Calculated properties

According to HSEsol, BaCa4Cd (space group P4/mmm) (+3% biaxial strain in the (001) plane) has a volume of 41.0 Å³/atom.
At the TASK level, Ge2O3 (space group P21/c) shows a hole mass (harmonic mean over directions) of 1.831 m_e.
According to MS1, ordered PbS0.2Se0.2Te0.6 (space group R3m) has a hole mass (harmonic mean over directions) of 0.115 m_e.
According to r²SCAN, CaAgSb (space group P63mc) has a hole mass (harmonic mean over directions) of 0.198 m_e, a shear modulus (Hill average) of 31.19 GPa, a Young's modulus (Hill average) of 78.62 GPa, an elastic constant C11 of 111.1 GPa and an elastic constant C12 of 53.43 GPa. In the lab, CaAgSb (Pnma) shows a hole mass of 0.5 m_e (polycrystal, 323 K, Seebeck and Hall data).
According to WC, Rb2Na3LiH6 (space group C2) has an electron effective mass of 0.67 m_e.
At the HSE06 level, TaAg2Ga3 (space group P4mm) (with the lattice vectors of TaAg2Al3) (remark: doubtful) shows a density of states within about 0.2 eV of the Fermi level of 0.354 states/eV per atom.
According to r²SCAN, BaPdCuAl (space group R3m) has a density of states within about 0.2 eV of the Fermi level of 0.554 states/eV per atom, a mean Fermi velocity of 5.318 10⁵ m/s, a Drude plasma energy (mean over directions) of 4.758 eV, a Drude plasma energy (in the basal plane) of 5.608 eV, a Drude plasma energy (along c) of 2.242 eV and a resistivity times mean free path, ρλ (mean over directions) of 15.40 10⁻¹⁶ Ω m².
At the r²SCAN level, Ca2RhLiN (space group P4/mmm) (with the lattice vectors of Ca2RhAgN) shows a resistivity times mean free path, ρλ (along c) of 7.176 10⁻¹⁶ Ω m².
At the r2SCAN+rVV10 level, ZnB2GeO6 (space group R-3) shows a calculated band gap of 4.81 eV.
At the TM level, MgIn3 (space group Fmmm) shows a volume of 23.5 Å³/atom.
At the PBEsol level, YSc2In3Te6 (space group C2/m) shows a bulk modulus of 36 GPa.
According to HISS, ZnCrF6 (space group R-3) (uniaxial [0001] strain of +1.2%) (remark: without LO-TO splitting) has a highest zone-center phonon of 692 cm-1.
At the BEEF-vdW level, MoTaAlC (space group P63mc) shows a density of states within about 0.2 eV of the Fermi level of 0.436 states/eV per atom.
According to PBEsol, B20 RuGe (uniaxial [001] strain of -1%) has a volume of 14.0 Å³/atom.
At the PBEsol level, AgK2Rb2F5 (space group C2/m) (remark: without LO-TO splitting) shows a highest zone-center phonon of 258 cm-1.
At the evGW0@r2SCAN level, aluminum niobate (space group P21212) shows a calculated smallest direct gap of 4.459 eV.
At the SOGGA11 level, Gd6TeO12 (space group R-3) shows a formation energy of -2.69 eV/atom.
According to SevenNet-l3i5 (machine-learned potential), CoAl2Si (space group P63/mmc) (remark: without LO-TO splitting) has a highest zone-center phonon of 386 cm-1.
According to mBEEF, Ir4As4TeSe3 (space group R3) has a formation energy of -0.50 eV/atom.
According to WC, Ti6SnSb2 (space group P-62m) (remark: doubtful: the average over energy may be far from the value at the Fermi level itself, and can even change the other way) has a density of states within about 0.2 eV of the Fermi level of 0.708 states/eV per atom.
According to HSE06, Ta2VCN2 (space group Pm) has a calculated band gap of 0.00 eV.
According to PBEsol+DMFT, ZrV5N6 (space group P-3m1) (with the lattice vectors of ZrTi5N6) has a largest lasting moment of a d shell in the paramagnet of 0.685 μB, a largest instantaneous moment of a d shell of 1.871 μB and a mass enhancement of the quasiparticles of 1.841.
According to r2SCAN-L, ScNi2Si (space group P63/mmc) has a formation energy of -0.70 eV/atom.
According to EV93, MgGa2SnO6 (space group R3) has a calculated smallest direct gap of 3.176 eV.